r2SCAN+SOC predicts that TiMo2Pt2Al3 (P4mm) has a ΔE_f of -0.54 eV atom⁻¹.
GGA-PBEsol predicts that Sc2Co (I4/mcm, No. 140) has a ΔE_f of -0.26 eV atom⁻¹. As measured, it has a formation enthalpy of -80.09 kJ/mol (powder, direct synthesis calorimetry).
GGA-PBEsol gives HfN (P-62m, No. 189) a ΔE_f of -1.59 eV atom⁻¹. Experimentally, HfN (cubic, Fm-3m) has a formation enthalpy of -373.6 kJ/mol (298 K).
r²SCAN gives ScInOSe2 (P4/nmm, No. 129) a ΔE_f of -1.85 eV atom⁻¹.
GGA-PBEsol gives Ti2SnSe6 (P-3m1) (remark: doubtful: it includes the strain energy of another functional's geometry) a ΔE_f of -0.84 eV atom⁻¹.
r2SCAN+D3(BJ)-ATM predicts that Nb2Pd2LiAg (Amm2, No. 38) has a ΔE_f of 0.03 eV atom⁻¹.
DFT-LDA gives Na2SrPbI6 (R3, No. 146) (remark: doubtful: it includes the strain energy of another functional's geometry) a ΔE_f of -1.48 eV atom⁻¹.
r2SCAN+D3(BJ) gives C2CdN2S2 (P21/c) a ΔE_f of 0.05 eV atom⁻¹. When C2CdN2S2 (phase not stated) is measured, the formation enthalpy is 12.43 kcal/mol (298 K).
DFT-LDA predicts that Zn4SeS2Te (Cm) (remark: doubtful: it includes the strain energy of another functional's geometry) has a ΔE_f of -0.58 eV atom⁻¹.
GGA-PBEsol gives LiNbRhGa (F-43m, No. 216) a ΔE_f of -0.53 eV atom⁻¹.
r2SCAN+D3(BJ)-ATM+SOC predicts that KCdYF6 (P312) has a ΔE_f of -3.42 eV atom⁻¹.
r2SCAN+SOC predicts that ScCu4Sn (F-43m, No. 216) has a ΔE_f of -0.21 eV atom⁻¹.
RPA@r2SCAN gives TiIrZnAl (F-43m, No. 216) a ΔE_f of -0.68 eV atom⁻¹.
MACE-MPA-0 (machine-learned potential) gives BTaO4 (F-43m, No. 216) a ΔE_f of -2.72 eV atom⁻¹.
PET-OMat-S (machine-learned potential) gives LaHfCu2 (P4/mmm, No. 123) a ΔE_f of -0.10 eV atom⁻¹.
GGA-PBEsol predicts that Al2Ga4As3Sb3 (P3m1, No. 156) has a ΔE_f of -0.21 eV atom⁻¹.
rVV10 gives BaTeI (Immm) a ΔE_f of -1.68 eV atom⁻¹.
MACE-MPA-0 (machine-learned potential) predicts that TiNbWRu (Pmmm, No. 47) has a ΔE_f of -0.27 eV atom⁻¹.
GGA-PBEsol gives Ge3S2Se (P4/mmm) a ΔE_f of -0.26 eV atom⁻¹.
HSE gives LiAlSnS4 (I-4, No. 82) a ΔE_f of -0.98 eV atom⁻¹.
SevenNet-0 (machine-learned potential) predicts that Ba4O3F (Pm-3m) has a ΔE_f of -2.59 eV atom⁻¹.
DFT-LDA predicts that BaCaNi (P21/m) has a ΔE_f of -0.08 eV atom⁻¹.
HSE predicts that CsMg4P2As (P4/mmm, No. 123) has a ΔE_f of -0.75 eV atom⁻¹.
r²SCAN predicts that Ta2VC3 (P-3m1, No. 164) has a ΔE_f of -0.66 eV atom⁻¹.
MACE-MPA-0 (machine-learned potential) gives LuScAl2O6 (R3, No. 146) a ΔE_f of -3.42 eV atom⁻¹.
HSE predicts that HfZr3Zn2N2 (Cm, No. 8) has a ΔE_f of -1.04 eV atom⁻¹.
GGA-PBEsol predicts that InAl2GaAs2Sb2 (Pm, No. 6) has a ΔE_f of -0.19 eV atom⁻¹.
r²SCAN predicts that La2OsPd (Amm2, No. 38) has a ΔE_f of -0.35 eV atom⁻¹.
DFT-LDA gives Te2P2S (R-3m, No. 166) a ΔE_f of 0.02 eV atom⁻¹.
r2SCAN+rVV10 predicts that Hg2SnSiP4 (I-4, No. 82) has a ΔE_f of -0.06 eV atom⁻¹.
HSE predicts that SnSi9 (Imm2, No. 44) (remark: doubtful: it includes the strain energy of another functional's geometry) has a ΔE_f of 0.05 eV atom⁻¹.
HSE gives HfZrGeN (P-6m2, No. 187) (remark: doubtful: it includes the strain energy of another functional's geometry) a ΔE_f of -1.20 eV atom⁻¹.